First-principles data

[DFT-r2SCAN] Mo1 N1 (space group No. 194), nitrogen-site carbon, 1 in 16: electronic DOS in a window of about ±0.4 eV centered on the Fermi energy = 0.367 states/eV per atom
[DFT-PBEsol] Pb1 Se1 Sn1 Te1 (space group No. 160), (11-20) face, 8.8 Å film: calculated energy gap = 0.71 eV
[DFT (LDA)] rock-salt MgSe (space group No. 225), (001) face, 8.2 Å film (remark: doubtful: it includes the strain energy of another functional's geometry): γ_surf = 0.51 J/m²
[DFT (LDA)] δ′-Ti2N (space group I41/amd), (001) surface, 6.6 Å film: work function φ = 3.40 eV
[rev-vdW-DF2] Al1 N1 (space group No. 187): bulk modulus K = 104 GPa; vs observed: Al1 N1 (wurtzite, P63mc): bulk modulus = 207.9 GPa
[DFT (LDA)] SnCSi6 (space group R3m): electronic DOS in a window of about ±0.4 eV centered on the Fermi energy = 0.145 states/eV per atom
[rev-vdW-DF2] Cr1 Nb1 Se4 (space group No. 31): length of lattice vector a = 3.472 Å, b-axis lattice constant = 5.919 Å, c lattice constant = 12.49 Å, calculated density = 5.964 g/cm³, average nearest-neighbor distance = 2.513 Å, mean spacing of neighbouring layers = 6.244 Å
[PBE+D3(BJ)] S2 Se2 Sn1 Zr1 (space group No. 6), 2D form, 3 layers (remark: doubtful): work function φ = 6.01 eV
[DFT-PBE] Al2 Ga1 In1 O6 (space group No. 146), neutral gallium on the indium site, 40-atom cell, from the pure elements: formation enthalpy = -0.76 eV
[rev-vdW-DF2] monoclinic ZrO2 (space group P21/c), (010) surface, 10.5 Å film: electron affinity (EA) = 2.16 eV; vs observed: ZrO2 (phase not stated): electron affinity = 2.5 eV
[vdW-DF] inverse Heusler Mn2RuSi (remark: doubtful): electronic DOS in a window of about ±0.4 eV centered on the Fermi energy = 0.465 states/eV per atom, maximum spin magnetic moment on a single atom = 2.467 μ_B
[PBE+D3] ordered Cd0.5Zn0.5Cl2 (space group No. 12), 2D form, 2 layers: ionization potential (IP) = 7.83 eV
[DFT-PBE] Al1 As2 Au1 Pt10 (space group No. 47): calculated energy gap = 0.00 eV
[WC] Cu3 Sn1 (space group No. 194), (0001) face, 6.5 Å film (remark: doubtful: it includes the strain energy of another functional's geometry): γ_surf = 1.44 J/m²
[DFT-r2SCAN] rhombohedral CrCl3 (space group R-3): magnetic moment per atom = 0.75 μB/atom; vs observed: saturation moment per atom = 0.75 μB (rhombohedral low-temperature phase, in a saturating field, 2 K, magnetization)
[DFT-r2SCAN] Al1 Ge1 Sr1, film with its surfaces parallel to the (11-20) planes, about 11 Å thick (on the ordered crystal's own axes), with Cu for the outermost Al: work function φ = 3.26 eV
[DFT-r2SCAN] chalcopyrite-type NaPN2, (110) face, 10.5 Å film: electron affinity (EA) = 2.07 eV
[DFT-PBE] Mg3ZnO4 (space group P-43m): atomic volume = 12.2 Å3/atom
[SevenNet-l3i5 (machine-learned potential)] rutile GeO2, (100) face, 8.9 Å film: γ_surf = 0.79 J/m²
[DFT (LDA)] Mo1 Nb1 S4 (space group No. 187), neutral molybdenum on the niobium site, 24-atom cell (remark: doubtful): electronic DOS in a window of about ±0.4 eV centered on the Fermi energy = 0.306 states/eV per atom
[DFT (LDA)] ordered Zr0.25Ti0.75O2 (space group No. 6), oxygen-site fluorine (site 6 of 8), 6.25% F: length of lattice vector a = 6.076 Å, b-axis lattice constant = 3.789 Å, c lattice constant = 8.978 Å, avg. dopant–NN distance (2 neighbors) = 1.929 Å, change in cell volume per atom = 0.842 %
[DFT-HSE06] Al1 As1, film with its surfaces parallel to the (10-10) planes, about 14 Å thick, with Sb for the outermost As: electron affinity (EA) = 3.54 eV
[MACE-MPA-0 (machine-learned potential)] Hg1 Mg2 Se1 Te3 Zn1 (space group No. 39): GH = 14.78 GPa, polycrystalline Young's modulus (Hill) = 39.21 GPa, highest Γ-point phonon frequency of the simulation cell = 248.8 cm⁻¹, mixing energy relative to Mg2Hg2SeTe3 and Mg2Zn2SeTe3 in the Pmm2 structure = -1.109 meV/atom, Poisson's ratio νH in the Hill approximation = 0.326, longitudinal wave speed cL in a polycrystal = 3.386 km/s
[optB86b-vdW] C3 Ge1 Si4 (space group No. 38), neutral germanium on the carbon site (site 2 of 2), 32-atom cell: electronic DOS in a window of about ±0.4 eV centered on the Fermi energy = 0.124 states/eV per atom